First-principles data

Formula & Space group & Case & Theory & Remark & Result & experiment \\
\hline
NiCu7 & I4/mmm & - & EAM (force field) & - & shear modulus (Hill average) 54.07 GPa; Young's modulus (Hill average) 143.2 GPa; elastic constant C11 174.1 GPa; elastic constant C12 116.9 GPa; elastic constant C13 116.8 GPa; elastic constant C33 173.7 GPa & - \\
lead hafnate (PbHfO3) & Amm2 & - & HSE06 hybrid DFT & - & theoretical band gap 3.7 eV & PbHfO3 (perovskite, Pbam): band gap 3.4 eV (optical measurement) \\
scandium(III) selenide (Sc2Se3) & Fddd & - & HSE06 hybrid DFT & - & theoretical band gap 1.5 eV & band gap 2.13 eV \\
Mo3Ga2 & P4/mbm & - & DFT (PBEsol) & doubtful: two programs disagree under PBEsol & extinction coefficient at 589 nm 2.526; extinction coefficient at 193 nm 1.695 & - \\
BeAg2GeSe4 & Aem2 & - & PBEsol+D3(BJ) & doubtful: it includes the strain energy of another functional's geometry & energy of formation -0.2 eV per atom & - \\
Ag5F4I & I4/m & - & DFT (PBEsol) & - & volume 17 Å³ per atom & - \\
strontium lanthanum aluminate (SrLaAlO4) & I4mm & - & DFT-LDA & doubtful: it includes the strain energy of another functional's geometry & energy of formation -3.5 eV per atom & - \\
tungsten disulfide (WS2) & - & freestanding sheet, under an in-plane biaxial strain of -0.5% & Stillinger-Weber (force field) & - & energy relative to the unstrained cell 0.697 meV/atom; mean in-plane stress, positive in tension -0.800 N/m & - \\
Li4SiGeS6 & P1 & - & evGW0@r2SCAN & - & theoretical band gap 4.9 eV & - \\
HfPtS2Se2 & Cm & - & rVV10 & - & lowest optical phonon at the zone centre (negative if imaginary) 58.46 cm⁻¹ & - \\
SnGe3Se3Te & Pm & - & GLLB-SC & - & hole mass (harmonic mean over directions) 0.443 m_e & - \\
YCrRh6 & P4/mmm & - & SCAN & - & density of states within about 0.2 eV of the Fermi level 0.784 states/eV per atom & - \\
Na2NbBr4I2 & I4/mmm & - & SOGGA & - & energy of formation -1.1 eV per atom & - \\
MnFe6Pd & Pmm2 & - & DFT (PBEsol) & - & volume 12 Å³ per atom & - \\
C4H8N2O2Se & P-1 & - & HISS+SOC & - & theoretical band gap 3.7 eV & - \\
Ca3CrN3 & Cmcm & - & SCAN+rVV10 & - & density of states within about 0.4 eV of the Fermi level 0.205 states/eV per atom; spin polarisation near the Fermi level 56.22 %; largest spin moment on one atom 0.841 μB & - \\